{"compound": "Fe3Ge", "space_group": "Fm-3m", "measured": "Fe3Ge (P63/mmc): volume 12.21 Å³/atom (diffraction)", "method": "r²SCAN", "atomic volume [Å^3/atom]": 11.9}
{"compound": "zircon-type YAsO4", "measured": "bulk modulus 142 GPa (zircon, powder, 300 K, high-pressure XRD)", "method": "r²SCAN", "compression modulus [GPa]": 138}
{"compound": "AuSn5Se4", "space_group": "I4/mmm", "method": "r2SCAN+rVV10", "magnetization M [μB per atom]": 0.00}
{"compound": "ZnCd4O5", "space_group": "R3m, no. 160", "method": "Boltzmann equation in r2SCAN", "relative coherence contribution to the lattice thermal conductivity at 300 K (BTE, r2SCAN) [%]": 3.75, "lattice thermal conductivity anisotropy ratio κ_max/κ_min at 300 K (BTE, r2SCAN)": 1.63, "lattice thermal conductivity along the least conductive direction at 300 K (BTE, r2SCAN) [W/m·K]": 4.43, "average phonon linewidth-to-frequency ratio at 300 K from the Boltzmann transport equation with r2SCAN [%]": 2.43, "orientationally averaged κ_lat at 300 K from r2SCAN [W/m·K]": 6.29}
{"compound": "Bi6SeO12", "space_group": "R-3, no. 148", "method": "r2SCAN+rVV10", "atomic volume [Å^3/atom]": 14.9}
{"compound": "rock-salt ZnS", "space_group": "Fm-3m, no. 225", "measured": "ZnS (phase not stated): band gap 3.54 eV (bulk)", "method": "HISS", "band gap calculated with HISS [eV]": 1.12, "calculated HISS minimum direct gap minus fundamental gap [eV]": 2.86}
{"compound": "V3Ta", "space_group": "Fm-3m, no. 225", "method": "r²SCAN", "magnetization M [μB per atom]": 0.00}
{"compound": "BiInO2", "space_group": "P63/mmc", "system": "(21-30) surface", "method": "r²SCAN", "surface energy γ [J/m²]": 0.82}
{"compound": "VSnO4", "space_group": "I4_1md, no. 109", "system": "temperature: 300", "method": "Boltzmann equation in PET-OMat, on a structure that the potential relaxed and DFT didn't", "remark": "without scattering by spins", "lattice thermal conductivity along the b axis at 300 K from the Boltzmann transport equation with a machine-learning potential [W/m·K]": 8.09, "MLIP-based BTE lattice thermal conductivity along c at 300 K [W/m·K]": 10.83}
{"compound": "CdMg2S3", "space_group": "Cmc2_1, no. 36", "method": "HSE", "calculated E_gap [eV]": 3.74}
{"compound": "PtSbTe", "space_group": "P213", "method": "r2SCAN+rVV10", "calculated E_gap [eV]": 0.00}
{"compound": "Rh3ScGe2", "space_group": "P6_3/mmc, no. 194", "method": "r²SCAN", "shear modulus μ [GPa]": 69, "elastic modulus [GPa]": 184}
{"compound": "B2 NiMn", "space_group": "Pm-3m, no. 221", "method": "r²SCAN", "absolute DOS spin polarization at E_F [%]": 40}
{"compound": "Y4S5", "space_group": "I4/m, no. 87", "system": "wavelength: 633, thickness: 10", "method": "r²SCAN", "minimum plasma energy over polarizations [eV]": 3.79, "intermediate principal plasma energy normalized to the largest": 0.74, "transparency bandwidth above the lowest plasmon energy [eV]": 0.88, "optical reflectivity at a wavelength of 633 nm [%]": 39, "Q_LSP (−ε′/ε″) at 633 nm": 0.57, "CIELAB L*": 39}
{"compound": "Zr5O2", "space_group": "C2/c, no. 15", "method": "r²SCAN", "shear modulus μ [GPa]": 79, "elastic modulus [GPa]": 201}
{"compound": "Zr2Ge3Si", "space_group": "Pmma, no. 51", "method": "phonons alone in r2SCAN, at 300 K", "electronic mean free path ℓ at T = 300 K from r²SCAN, with any spin–orbit coupling correction included [nm]": 12.4, "ρ_ph(300 K) from r2SCAN with any SOC correction [μΩ cm]": 21.78}
{"compound": "Ti2ScN2", "space_group": "Immm, no. 71", "method": "linear response in r2SCAN", "electron-phonon coupling constant λ (r2SCAN)": 0.53}
{"compound": "Li2SiO3", "space_group": "Cmc2_1, no. 36", "method": "Boltzmann equation in r2SCAN", "relative coherence contribution to the lattice thermal conductivity at 300 K (BTE, r2SCAN) [%]": 3.48, "lattice thermal conductivity anisotropy ratio κ_max/κ_min at 300 K (BTE, r2SCAN)": 1.49, "lattice thermal conductivity along the least conductive direction at 300 K (BTE, r2SCAN) [W/m·K]": 10.89, "average phonon linewidth-to-frequency ratio at 300 K from the Boltzmann transport equation with r2SCAN [%]": 1.40, "orientationally averaged κ_lat at 300 K from r2SCAN [W/m·K]": 13.26}
{"compound": "FeCu3S4", "space_group": "I-42m, no. 121", "method": "r²SCAN", "absorption length at 30.4 nm (TDDFT) [nm]": 39.1, "absorption length at 58.4 nm (TDDFT) [nm]": 12.7, "TD-DFT reflectivity R at λ = 30.4 nm [%]": 0.30, "TD-DFT reflectivity R at λ = 58.4 nm [%]": 10.4}
{"compound": "kochkarite (PbBi4Te7)", "space_group": "P-3m1", "system": "temperature: 600, bands: hse06, doping: 20", "method": "r2SCAN's bands fitted to HSE06's (with spin-orbit coupling)", "band gap E_g used in the calculation (HSE06 including spin–orbit interaction, overlap counted as negative) [eV]": 0.21}
{"compound": "Ti3P-type Ta3Si(110) surface", "method": "r²SCAN", "electron work function [eV]": 3.75}
{"compound": "Pt6Fe7", "space_group": "R-3m, no. 166", "method": "r²SCAN", "compression modulus [GPa]": 211}
{"compound": "GaCdPS", "space_group": "R3m, no. 160", "method": "HSE06+D3", "calculated lowest direct bandgap [eV]": 2.33, "calculated density [g/cm3]": 4.67, "formation energy with respect to competing phases [meV atom⁻¹]": 37}
{"compound": "Hf6N5(131) surface", "space_group": "C2/m, no. 12", "method": "r²SCAN", "electron work function [eV]": 2.61}
{"compound": "1T-ZrS2", "space_group": "P-3m1, no. 164", "method": "PBEsol, with HSE06's band energies", "product of the electron mobility and the 3/2 power of the relative DOS effective mass [cm²/(V s)]": 89, "c-axis electron mobility (tetragonal, trigonal or hexagonal) [cm²/(V s)]": 13}
{"compound": "GaCdAsS", "space_group": "R3m, no. 160", "method": "PBEsol, with HSE06's band energies", "basal-plane hole mobility (tetragonal, trigonal or hexagonal crystal) [cm²/(V s)]": 450}
{"compound": "PtNb2Te6", "space_group": "C2/m, no. 12", "method": "r2SCAN+D4", "calculated density [g/cm3]": 7.86, "formation energy with respect to competing phases [meV atom⁻¹]": 27, "density of states at the Fermi energy [per eV per atom]": 0.45}
{"compound": "AlGaAg2Te4", "space_group": "I-4, no. 82", "method": "HSE", "formation energy [eV/atom]": -0.45}
{"compound": "Bi2SeS2(0001) surface", "space_group": "R-3m, no. 166", "method": "r2SCAN+rVV10", "ionization potential (IP) [eV]": 6.40}
{"compound": "Ga2InP3", "space_group": "Cc, no. 9", "method": "DD-RSH-CAM with spin-orbit coupling", "calculated DD-RSH-CAM E_g(min. direct) − E_g(fundamental) [eV]": 0.05}
{"compound": "In4SrLi(130) surface", "space_group": "Immm, no. 71", "method": "r²SCAN", "remark": "perhaps lowered by a distortion", "surface energy γ [J/m²]": 0.68}
{"compound": "Pd5Se8", "space_group": "F-43m, no. 216", "method": "r2SCAN+rVV10", "shear modulus μ [GPa]": 13, "elastic modulus [GPa]": 36}